DFT results

cubic Cu3SbS4 (space group P-43m), biaxially strained by -1% in the (110) plane / GGA-PBEsol / atomic volume: 19.0 A^3/atom; vs observed: unstrained Cu3SbS4 (I-42m): volume 19.55 Å³/atom (diffraction)
orthorhombic ZrS2 (zirconium disulfide) (space group Pca21) / GGA-PBEsol / atomic volume: 19.4 A^3/atom